{"compound": "Os3FeBi2O14", "space_group": "C2/m, #12", "method": "r2SCAN meta-GGA", "volume per atom [Å³/atom]": 13.0}
{"compound": "La3WO9B", "space_group": "P63, #173", "method": "r2SCAN meta-GGA", "volume per atom [Å³/atom]": 13.6, "expt.": "volume = 13.25 Å³/atom (diffraction)"}
{"compound": "PtRhGd2", "space_group": "Fm-3m, #225", "method": "r2SCAN meta-GGA", "volume per atom [Å³/atom]": 21.1}
{"compound": "Ca2ThI6", "space_group": "P21/m", "method": "r2SCAN+rVV10", "volume per atom [Å³/atom]": 39.1}
{"compound": "Sr2CoRuO6", "space_group": "I4/m", "method": "r2SCAN meta-GGA", "volume per atom [Å³/atom]": 11.9}
{"compound": "GdTiSi", "space_group": "P4/nmm", "method": "r2SCAN+rVV10", "volume per atom [Å³/atom]": 20.8}
{"compound": "ScBa2KS4", "space_group": "Cmmm, #65", "method": "r2SCAN+rVV10", "volume per atom [Å³/atom]": 28.2}
{"compound": "MgNaKO2", "space_group": "C2/c, #15", "method": "r2SCAN meta-GGA", "volume per atom [Å³/atom]": 15.1}
{"compound": "Ni3Tl2S2", "space_group": "R-3m", "method": "r2SCAN+rVV10", "volume per atom [Å³/atom]": 16.8}
{"compound": "Ca2Ni4SiP3", "space_group": "P4mm", "method": "r2SCAN meta-GGA", "volume per atom [Å³/atom]": 14.3}
{"compound": "FeLiP", "space_group": "Pnma, #62", "method": "r2SCAN meta-GGA", "volume per atom [Å³/atom]": 13.2}
{"compound": "Li3CuWO5", "space_group": "P-1", "method": "r2SCAN meta-GGA", "volume per atom [Å³/atom]": 9.4}